According to RS-DDH, monoclinic AgNCO in No. 11 has a calculated largest energy gap near the Fermi level of 5.534 eV and a calculated occupied-unoccupied gap of 5.534 eV.
At the GGA-PBEsol level, a Sn-for-W substitution (SnW) in monoclinic BaWO₄ in No. 15 (1 out of 4) shows a calculated largest energy gap near the Fermi level of 3.185 eV and a calculated occupied-unoccupied gap of 0.307 eV.
According to HSE, Mn substituting for Co in K2AuCoO4 in Pm (1 in 4) has a calculated largest energy gap near the Fermi level of 3.559 eV, a calculated occupied-unoccupied gap of 3.559 eV, a net spin magnetic moment per cell of 10 Bohr magnetons and a highest spin moment of any atom of 3.372 Bohr magnetons.
According to HSE, hexagonal KSe in No. 189 has a calculated largest energy gap near the Fermi level of 1.698 eV and a calculated occupied-unoccupied gap of 1.698 eV.
At the rVV10 level, rhombohedral LaSAt in No. 166 shows a calculated largest energy gap near the Fermi level of 2.107 eV and a calculated occupied-unoccupied gap of 2.107 eV.
At the DD-r2SCANH level, monoclinic Zn₃SSe₂ in No. 8 shows a calculated largest energy gap near the Fermi level of 3.079 eV and a calculated occupied-unoccupied gap of 3.079 eV.
According to r²SCAN, a Pt-for-Ag substitution (PtAg) (10-fold site) in monoclinic SrAgO₂ in No. 12 (1 out of 6) has a calculated largest energy gap near the Fermi level of 0.798 eV and a calculated occupied-unoccupied gap of 0.083 eV.
At the GGA-PBEsol level, triclinic Rb₂AgAsS₄ in No. 2 shows a calculated largest energy gap near the Fermi level of 1.387 eV and a calculated occupied-unoccupied gap of 1.387 eV.
At the HISS level, a neutral S-on-Te antisite defect (STe) (site 4 of 4) in a sheet of Ga₆Te₄SeS (cell size N_atoms = 60) shows a calculated largest energy gap near the Fermi level of 2.610 eV and a calculated occupied-unoccupied gap of 2.610 eV.
According to GGA-PBEsol, orthorhombic TlCuHfSe₃ in No. 63 has a calculated largest energy gap near the Fermi level of 0.328 eV and a calculated occupied-unoccupied gap of 0.328 eV.
According to LDA, orthorhombic ordered Mg₀.₅Zn₀.₅Se in No. 31 has a calculated largest energy gap near the Fermi level of 1.662 eV and a calculated occupied-unoccupied gap of 1.662 eV.
According to WC, scheelite LuVO₄ has a calculated largest energy gap near the Fermi level of 2.547 eV and a calculated occupied-unoccupied gap of 2.547 eV. As measured, LuVO4 (I41/amd) has a band gap of 3.8 eV (single crystal).
According to DD-r2SCANH, trigonal HfSn₂PtS₈ in No. 156 has a calculated largest energy gap near the Fermi level of 1.737 eV and a calculated occupied-unoccupied gap of 1.737 eV.
At the r²SCAN level, a neutral missing S atom (VS) (site 1 of 2) in trigonal ordered CdS₀.₅Se₀.₅ in No. 156 (cell size N_atoms = 32) shows a calculated largest energy gap near the Fermi level of 1.393 eV and a calculated occupied-unoccupied gap of 1.393 eV.
According to HSE, a S-for-O substitution (SO) in cubic BaSnO₃ (16.7% S-doped) has a calculated largest energy gap near the Fermi level of 1.265 eV and a calculated occupied-unoccupied gap of 1.265 eV. In the lab, undoped BaSnO3 (cubic perovskite, Pm-3m) shows a band gap of 3.0 eV (indirect, approximate).
According to HSE, the neutral Sr self-interstitial (Srᵢ) in trigonal SrPtTeO₆ in No. 149 (cell size N_atoms = 27) has a calculated largest energy gap near the Fermi level of 2.645 eV and a calculated occupied-unoccupied gap of 2.645 eV.
According to HSE, orthorhombic InS (remark: doubtful: it relaxed to a cell whose proportions differ from the given one's by over 8%) has a calculated largest energy gap near the Fermi level of 2.563 eV and a calculated occupied-unoccupied gap of 2.563 eV. Experiment gives it a band gap of 1.9 eV (single crystal, 300 K, optical measurements).
At the revPBE0 level, a P-for-S substitution (PS) (site 2 of 2) in monoclinic ordered CuBS₁.₅Se₀.₅ in No. 5 (1 out of 12) shows a calculated largest energy gap near the Fermi level of 1.548 eV, a calculated occupied-unoccupied gap of 1.505 eV, a net spin magnetic moment per cell of 1 Bohr magnetons and a highest spin moment of any atom of 0.196 Bohr magnetons.
According to HISS, tetragonal ordered Hg₀.₅Zn₀.₅Se₀.₂₅Te₀.₇₅ in No. 115 has a calculated largest energy gap near the Fermi level of 0.956 eV and a calculated occupied-unoccupied gap of 0.956 eV.
According to GGA-PBEsol, orthorhombic Rb₄Zn₂PbSn in No. 38 has a calculated largest energy gap near the Fermi level of 0.366 eV and a calculated occupied-unoccupied gap of 0.366 eV.
At the TPSS level, MgSiO₃ perovskite shows a calculated largest energy gap near the Fermi level of 6.254 eV and a calculated occupied-unoccupied gap of 6.254 eV. In experiments on MgSiO3 (enstatite, Pbca), the band gap is 8.8 eV (300 K, normal-incidence specular reflectance).
According to HSE, a Sn-for-Sb substitution (SnSb) (site 4 of 4) in orthorhombic Ga₅AlAs₂Sb₄ in No. 25 (1 out of 8) (remark: doubtful: the run may have ended in a false, metastable or unconverged electronic or spin state) has a calculated largest energy gap near the Fermi level of 0.342 eV.
According to r²SCAN, monoclinic ordered In₀.₅Al₀.₅P₀.₆₂₅Sb₀.₃₇₅ in No. 6 has a calculated largest energy gap near the Fermi level of 0.585 eV and a calculated occupied-unoccupied gap of 0.585 eV.
At the HSE level, orthorhombic CaYCuSTe₂ in No. 63 shows a calculated largest energy gap near the Fermi level of 1.221 eV and a calculated occupied-unoccupied gap of 1.221 eV.